Calculated properties

Q: What does r2SCAN meta-GGA give for F substituting for O in Zr3C2O [C2/m] (1 in 6)?
A: The lattice parameter a is 5.735 Å, the b is 9.941 Å, the unit cell dimension c is 5.756 Å, the ⟨d⟩ from the doped site to its 6 NNs is 2.487 Å and the atomic volume change ΔΩ/Ω0 is 0.811 %.

Q: What does r2SCAN meta-GGA give for Au2Ag3 [I4/mmm]?
A: The lattice parameter a is 2.888 Å and the unit cell dimension c is 20.77 Å.

Task: estimate the DFT (PBEsol) result for Ag2SbTe2Se [Cmc21].
Answer: lattice parameter a 12.25 Å, b 7.206 Å, unit cell dimension c 7.813 Å, mass density 6.469 g/cm3, avg. NN distance rNN 2.620 Å and closest atom–atom distance 2.564 Å

Task: estimate the r2SCAN meta-GGA result for Ca2HfPt4Ga3 [P-4m2].
Answer: lattice parameter a 4.151 Å and unit cell dimension c 11.20 Å

Task: estimate the r2SCAN meta-GGA result for Hf3Zr3CN5 [P3m1].
Answer: lattice parameter a 3.238 Å and unit cell dimension c 15.88 Å

Q: What does r2SCAN+D3(BJ) give for the point defect As_Se (next to 1 Bi and 2 Sb) in Bi3Sb3Se2Te7 [Cm] (sublattice concentration 1/6)?
A: The lattice parameter a is 22.17 Å, the b is 4.262 Å, the unit cell dimension c is 10.62 Å, the ⟨d⟩ from the doped site to its 3 NNs is 2.768 Å and the atomic volume change ΔΩ/Ω0 is -1.076 %.

Q: What does DFT (PBEsol) give for a slab model of the (11-20) surface of SrIrNiZn (approximately 8 Å thick)?
A: The lattice parameter a is 5.689 Å, the b is 7.298 Å, the avg. NN distance rNN is 2.519 Å and the vertical distance between the top and bottom atoms is 6.560 Å.

Q: What does r2SCAN meta-GGA give for Cl substituting for Se (site 3 of 3) in MgCd3Se3Te [P3m1] (1 in 12)?
A: The lattice parameter a is 4.414 Å, the unit cell dimension c is 14.31 Å, the ⟨d⟩ from the doped site to its 4 NNs is 2.813 Å and the atomic volume change ΔΩ/Ω0 is 1.234 %.

Q: What does DFT (PBEsol) give for the point defect Cu_Ag in Ca2AgGa3Ge4 [P-4m2] (with 25% copper)?
A: The lattice parameter a is 4.504 Å, the unit cell dimension c is 9.961 Å, the ⟨d⟩ from the doped site to its 4 NNs is 2.486 Å and the atomic volume change ΔΩ/Ω0 is -1.032 %.

When Ag2HgSI2 (Cmc21) is measured, a = 13.844, b = 7.47, c = 7.103 Å (diffraction, on the paper's own axes). When Ag2HgSI2 (orthorhombic) is measured, the density is 6.35 g/cm³ (X-ray density).
Q: What does r2SCAN meta-GGA give for Ag2HgSI2 [Cmc21]?
A: The lattice parameter a is 13.93 Å, the b is 7.571 Å, the unit cell dimension c is 7.222 Å, the mass density is 6.124 g/cm3, the avg. NN distance rNN is 2.588 Å and the mean nearest-neighbour (NN) distance of sulfur for a coordination number of 4 is 2.479 Å.

Q: What does r2SCAN meta-GGA give for the point defect Ge_Al (next to 2 Al, 4 B and 8 Ru) in Ru4Al3B2 [P4/mmm] (sublattice concentration 1/12)?
A: The lattice parameter a is 8.497 Å, the unit cell dimension c is 2.928 Å, the ⟨d⟩ from the doped site to its 14 NNs is 2.587 Å and the atomic volume change ΔΩ/Ω0 is 0.279 %.

Q: What does r2SCAN meta-GGA give for the point defect Hf_Sc (next to 6 Cl) in Sc7BCl12 [R-3] (sublattice concentration 1/14)?
A: The lattice parameter a is 13.11 Å, the unit cell dimension c is 8.777 Å, the ⟨d⟩ from the doped site to its 6 NNs is 2.552 Å and the atomic volume change ΔΩ/Ω0 is -0.772 %.

Task: estimate the r2SCAN meta-GGA result for Ag2ZnSnS3Te [P1].
Answer: lattice parameter a 5.657 Å, b 5.658 Å and unit cell dimension c 7.348 Å

Q: What does DFT (PBEsol) give for KHg4Bi3 [P4/mmm]?
A: The lattice parameter a is 5.660 Å, the unit cell dimension c is 7.845 Å, the mass density is 9.702 g/cm3, the avg. NN distance rNN is 3.100 Å and the mean nearest-neighbour (NN) distance of bismuth for a coordination number of 5 is 3.056 Å.

Q: What does r2SCAN meta-GGA give for the point defect Sr_Ca in CaIrInGa2Al [Pmma] (sublattice concentration 1/4)?
A: The lattice parameter a is 7.841 Å, the b is 4.166 Å, the unit cell dimension c is 7.239 Å, the ⟨d⟩ from the doped site to its 13 NNs is 3.309 Å and the atomic volume change ΔΩ/Ω0 is 1.685 %.

Q: What does r2SCAN meta-GGA give for the point defect Hf_Co in fcc Co (with 3.7% hafnium)?
A: The lattice parameter a is 3.550 Å, the ⟨d⟩ from the doped site to its 12 NNs is 2.584 Å and the atomic volume change ΔΩ/Ω0 is 3.082 %.

Q: What does r2SCAN meta-GGA give for the point defect Cr_Pt in fluorite-type PtSn2 (sublattice concentration 1/8)?
A: The lattice parameter a is 6.477 Å, the ⟨d⟩ from the doped site to its 8 NNs is 2.790 Å and the atomic volume change ΔΩ/Ω0 is -0.181 %.

Task: estimate the r2SCAN meta-GGA result for Cu substituting for Zn (site 1 of 2) in HgZn3S4 [Pmn21] (1 in 12).
Answer: lattice parameter a 7.713 Å, b 6.753 Å, unit cell dimension c 6.411 Å, ⟨d⟩ from the doped site to its 4 NNs 2.291 Å and atomic volume change ΔΩ/Ω0 -0.609 %

Task: estimate the r2SCAN meta-GGA result for Mn3Pd4Zn [I4/mmm].
Answer: lattice parameter a 4.092 Å and unit cell dimension c 13.99 Å

Task: estimate the r2SCAN+rVV10 result for Sn3O4 [P21/c].
Answer: lattice parameter a 8.142 Å, b 4.843 Å and unit cell dimension c 5.751 Å

Q: What does r2SCAN meta-GGA give for La2PTe [R3m]?
A: The lattice parameter a is 4.317 Å and the unit cell dimension c is 23.12 Å.

Q: What does DFT (PBEsol) give for Sr2Co3O5 [Immm]?
A: The lattice parameter a is 3.388 Å, the b is 3.948 Å, the unit cell dimension c is 17.84 Å, the mass density is 6.013 g/cm3, the avg. NN distance rNN is 2.039 Å and the mean nearest-neighbour (NN) distance of strontium for a coordination number of 8 is 2.609 Å.

Task: estimate the r2SCAN meta-GGA result for the point defect Cd_Tl in BaTlAs [P3m1] (sublattice concentration 1/9).
Answer: lattice parameter a 4.635 Å, unit cell dimension c 5.400 Å, ⟨d⟩ from the doped site to its 3 NNs 2.804 Å and atomic volume change ΔΩ/Ω0 -0.857 %

Task: estimate the r2SCAN+D3(BJ) result for Nb substituting for Si in CdI2-type SiS2 [P-3m1] (4.17% Nb).
Answer: lattice parameter a 3.290 Å, unit cell dimension c 5.850 Å, ⟨d⟩ from the doped site to its 6 NNs 2.446 Å and atomic volume change ΔΩ/Ω0 0.924 %

Task: estimate the r2SCAN meta-GGA result for Y substituting for Mg in post-perovskite MgGeO3 [Cmcm] (1 in 6).
Answer: lattice parameter a 2.890 Å, b 9.479 Å, unit cell dimension c 7.021 Å, ⟨d⟩ from the doped site to its 8 NNs 2.324 Å and atomic volume change ΔΩ/Ω0 5.756 %

Task: estimate the r2SCAN meta-GGA result for TiTaPt2AlCu3 [Pmm2].
Answer: lattice parameter a 3.865 Å, b 3.902 Å, unit cell dimension c 7.569 Å, mass density 12.17 g/cm3, avg. NN distance rNN 2.593 Å and mean nearest-neighbour (NN) distance of aluminum for a coordination number of 12 2.703 Å

Task: estimate the r2SCAN meta-GGA result for the point defect Pd_Pt (next to 4 Al, 4 Ni and 4 Pt) in Pt4Ni3Al2 [C2/m] (sublattice concentration 1/16).
Answer: lattice parameter a 8.042 Å, b 3.859 Å, unit cell dimension c 7.896 Å, ⟨d⟩ from the doped site to its 12 NNs 2.677 Å and atomic volume change ΔΩ/Ω0 -0.100 %

Q: What does DFT (PBEsol) give for NaTlS2 [C2/m]?
A: The lattice parameter a is 6.750 Å, the b is 3.895 Å, the unit cell dimension c is 7.034 Å, the mass density is 5.525 g/cm3, the avg. NN distance rNN is 2.755 Å and the mean nearest-neighbour (NN) distance of sodium for a coordination number of 6 is 2.894 Å.

Q: What does r2SCAN meta-GGA give for the point defect Na_Cd in stannite-type Cu2CdGeTe4 (sublattice concentration 1/4)?
A: The lattice parameter a is 6.206 Å, the unit cell dimension c is 11.98 Å, the ⟨d⟩ from the doped site to its 4 NNs is 2.915 Å and the atomic volume change ΔΩ/Ω0 is 0.580 %.

Q: What does r2SCAN meta-GGA give for the point defect Cu_Ir in Zr3Ir [C2] (sublattice concentration 1/8)?
A: The lattice parameter a is 12.12 Å, the b is 10.85 Å, the unit cell dimension c is 5.706 Å, the ⟨d⟩ from the doped site to its 8 NNs is 2.838 Å and the atomic volume change ΔΩ/Ω0 is -0.174 %.

Q: What does r2SCAN meta-GGA give for Ge substituting for In (next to 8 In and 4 Y) in YScIn6 [P4/mmm] (1 in 24)?
A: The lattice parameter a is 4.528 Å, the unit cell dimension c is 9.152 Å, the ⟨d⟩ from the doped site to its 12 NNs is 3.211 Å and the atomic volume change ΔΩ/Ω0 is -0.840 %.

Task: estimate the r2SCAN meta-GGA result for the point defect S_Se in Sr3Sc2Cu2O5Se2 [I4/mmm] (sublattice concentration 1/4).
Answer: lattice parameter a 4.094 Å, unit cell dimension c 26.48 Å, ⟨d⟩ from the doped site to its 4 NNs 2.374 Å and atomic volume change ΔΩ/Ω0 -1.034 %